r²SCAN gives YCd3 [Cmcm] a volume per atom of 23.3 Å³/atom. When it is measured, the volume is 23.13 Å³/atom (diffraction).
r2SCAN+rVV10 gives SrIr2Si2 [I4/mmm] a volume per atom of 17.6 Å³/atom.
r²SCAN gives La3Rh2P [Cmmm] a volume per atom of 25.5 Å³/atom.
r²SCAN gives GaRhO3 [R-3] a volume per atom of 10.2 Å³/atom.
r2SCAN+rVV10 predicts that As2S3 (arsenic trisulfide) [P21] has a volume per atom of 25.0 Å³/atom. In experiments on As2S3 (P21/c), the volume is 23.14 Å³/atom (diffraction).
vdW-DF-cx gives ScOI (scandium oxyiodide) [Pmmn] a volume per atom of 22.7 Å³/atom.
r2SCAN+rVV10 gives CsAuO2 [Cmcm] a volume per atom of 23.5 Å³/atom.
r2SCAN+D4 predicts that rhombohedral Bi2Te3 [R-3m] has a volume per atom of 35.4 Å³/atom. Experiment gives it a volume of 33.95 Å³/atom (diffraction).
r2SCAN+D4 predicts that LuYBi2O6 [R3] has a volume per atom of 15.3 Å³/atom.
r2SCAN+rVV10 gives As2O2S [Pmn21] a volume per atom of 18.6 Å³/atom.
GGA-PBEsol gives Ca2Pd [P-62m] a volume per atom of 25.9 Å³/atom.
r²SCAN gives HfBeB [Pmmm] a volume per atom of 11.3 Å³/atom.
r²SCAN predicts that K2CaTiO4 [I-4] has a volume per atom of 18.0 Å³/atom.
vdW-DF-cx predicts that Tl2(BH4)Cl [R3m] has a volume per atom of 17.4 Å³/atom.
r2SCAN+rVV10 gives Sn2OF2 [Amm2] a volume per atom of 17.7 Å³/atom. Measurements on Sn2OF2 (C2/m) find a volume of 18.87 Å³/atom (diffraction).
r²SCAN predicts that La2NiGe [Amm2] has a volume per atom of 25.4 Å³/atom.
HSE gives NbSe2Cl2 [C2/m] a volume per atom of 28.4 Å³/atom. As measured, NbSe2Cl2 (P-1) has a volume of 23.68 Å³/atom (diffraction).
r²SCAN gives ordered In0.5Ga0.5S [R3m] a volume per atom of 24.9 Å³/atom.
r²SCAN predicts that BaPdH3 [Cmcm] has a volume per atom of 14.5 Å³/atom.
r²SCAN gives KTaF6 (potassium hexafluorotantalate) [P42/mcm] a volume per atom of 16.8 Å³/atom.
r²SCAN gives 2H Cu3Al martensite a volume per atom of 12.0 Å³/atom.
r²SCAN predicts that LiCl (lithium chloride) [P63/mmc] has a volume per atom of 19.6 Å³/atom. As measured, LiCl (Fm-3m) has a volume of 17.00 Å³/atom (diffraction).
r2SCAN+rVV10 predicts that Cs3Ge3BrCl8 [Amm2] has a volume per atom of 30.8 Å³/atom.
r²SCAN predicts that CaNiAsH2 [P63/mmc] has a volume per atom of 11.9 Å³/atom.